Calculated properties

DFT (PBEsol) predicts that oP10-CrB4 has a volume of 7.2 Å³ per atom. Experimentally, CrB4 (Immm) has a volume of 7.45 Å³/atom (diffraction).
DFT (PBEsol) predicts that AlB2N2P (space group I-4m2) has a volume of 9.3 Å³ per atom.
DFT (r2SCAN) predicts that VNbMoP3 (space group R3) (+0.8% biaxial strain in the (0001) plane) has a strain normal to the (0001) plane of -0.589 %.
Stillinger-Weber (force field) predicts that 8H-ZnS (space group P63mc) (-3.6% biaxial strain in the (10-10) plane, other dimensions held) has an energy relative to the unstrained cell of 43.10 meV/atom and a mean in-plane stress, positive in tension of -12.63 GPa.
hybrid DFT (HSE06) gives RbKLiAs (space group P21/m) an elastic Debye temperature of 184.9 K.
DFT (PBEsol) predicts that hexagonal PtSn (biaxial ε_∥ = -0.75%, (0001) plane) has a density of states within about 0.2 eV of the Fermi level of 0.361 states/eV per atom, a mean Fermi velocity of 9.792 10⁵ m/s, an energy relative to the unstrained cell of 1.850 meV/atom and a mean in-plane stress, positive in tension of -2.084 GPa.
r2SCAN+D3(BJ) predicts that NaLaHfO4 (space group P4/nmm) has a formation energy of -3.34 eV per atom.
r2SCAN+D3(BJ)-ATM gives Y2ZnSi2 (space group Immm) a volume of 20.0 Å³ per atom.
optB88-vdW gives In3Sn (space group I4/mmm) a volume of 28.7 Å³ per atom.
MACE-MPA-0 (machine-learned potential) gives Lu2CuO4 (space group Cmce) (in the La2CuO4 lattice) (remark: without LO-TO splitting) a highest zone-center phonon of 555 cm⁻¹.
HSE12s predicts that CeHI2 (space group P63/mmc) has a largest spin moment on one atom of 0.983 μB.
DFT (r2SCAN) predicts that ZrIrCuIn (space group F-43m) has a lowest optical phonon at the zone centre (negative if imaginary) of 86.03 cm⁻¹.